Calculated properties

Crystal	Symmetry	Case	Theory	Remark	Result	experiment
F2MnO(010) slab	No. 14	film 12.3 angstroms in thickness	PBEsol	-	total magnetic moment per atom 1.00 μB/atom	-
GaN4Sc3(010) slab	No. 12	film 7.8 angstroms in thickness	r2SCAN	-	E_surf 2.76 J/m²	-
AgP2BiS6	P-1	Sb substituting for Bi, 1 in 4	DD-r2SCANH	-	calculated maximum gap around the Fermi energy 2.242 eV; calculated highest occupied to lowest unoccupied eigenvalue gap 2.242 eV	undoped AgP2BiS6 (P-1): band gap = 1.7 eV (powder, 295 K, diffuse reflectance)
HgMg2S4Zn(11-20) slab	No. 156	film 4.0 angstroms in thickness	PBEsol	-	E_surf 0.30 J/m²	-
C7GeSi8	No. 38	Ge_Si[0] defect (site 1 of 4), cell size N_atoms = 32	CAM-B3LYP	-	calculated maximum gap around the Fermi energy 4.009 eV; calculated highest occupied to lowest unoccupied eigenvalue gap 4.009 eV	-
AsGa2Ti6(10-10) slab	No. 189	film 6.0 angstroms in thickness	PBEsol	-	E_surf 2.35 J/m²	-
HfS6VZr	No. 8	atomically thin sheet, 2-layer	HSEsol	doubtful	CBM depth below vacuum 5.85 eV	-
Fe2PtPd	P4/mmm	-	HSE06	-	N(E) within ~0.2 eV of EF 0.392 states/eV per atom; spin polarization around the Fermi energy -48.87 %; largest on-site spin moment 3.442 μ_B	-
Sc6In2N	Fm-3m	-	r2SCAN	-	lattice parameter along the a axis 9.002 Å	-
MgPSe3	-	Si_P defect in a sheet, 12.5% Si-doped	HSE06	-	valence band maximum below the vacuum level 6.66 eV	-
Al4Ni3Ti(100) slab	No. 139	film 5.8 angstroms in thickness	PBEsol+DMFT	-	largest long-lived d-shell local moment in the paramagnetic state 0.797 μ_B; largest unscreened (instantaneous) d-shell local moment 1.820 μ_B; mass enhancement factor 1.386	-
I2La2Pb	No. 164	atomically thin sheet, 2-layer	HSE06+D3(BJ)	-	valence band maximum below the vacuum level 4.60 eV	-
8H-zinc monosulfide	No. 186	Bi_S defect (site 1 of 4), 1 out of 32	PBEsol	doubtful: the moment doesn't fit the electron count, so bands are partly filled on this k-mesh	net spin magnetic moment per cell 0.556 μ_B; largest on-site spin moment 0.127 μ_B	-
NiPt3(110) slab	No. 47	film 8.8 angstroms in thickness	PBEsol+DMFT	-	largest long-lived d-shell local moment in the paramagnetic state 0.583 μ_B; largest unscreened (instantaneous) d-shell local moment 1.072 μ_B; mass enhancement factor 1.502	-
Sn (elemental tin)	No. 194	(0001) face, 15.1 Å slab, dangling bonds saturated with H	r2SCAN	-	valence band maximum below the vacuum level 4.58 eV	-
two-layer pseudowollastonite (monocalcium silicate)	-	B_Si defect (site 1 of 2), 1 out of 6	PBEsol	-	energy of substitution 3.25 eV	-